Computed values

Crystal & Symmetry & Case & Method & Computed smallest direct gap [eV] & expt. \\
\hline
rhombohedral KNbO3 & R3m & - & optB86b-vdW & 2.819 & - \\
fergusonite LuNbO4 & C2/c & - & DFT-LDA & 3.639 & - \\
PbMgSSe & C2/m & - & HSE06 hybrid DFT & 1.623 & - \\
Be3HgS3Se & No. 156 & - & HSE06 hybrid DFT & 2.161 & - \\
zincblende MgTe & - & - & LMBJ & 3.433 & band gap = 3.6 eV \\
SrC2 & No. 136 & - & evGW@r2SCAN & 5.549 & - \\
AuIrS2 & No. 166 & - & RS-DDH & 2.143 & - \\
InGaAlN3 & P3m1 & - & HSE06 hybrid DFT & 1.948 & - \\
Na3TeF & No. 221 & at 2 GPa & DFT (PBEsol) & 2.703 & - \\
GaBNP & No. 156 & at 2 GPa & GLLB-SC & 0.869 & - \\
FrRb2TaO4 & No. 121 & - & HSE06 hybrid DFT & 4.834 & - \\
BaSr3Ti4O12 & No. 123 & - & HSE06 hybrid DFT & 3.503 & Ba0.25Sr0.75TiO3 (alloy, Pm-3m): band gap = 3.4 eV (film, UV-vis spectrophotometry) \\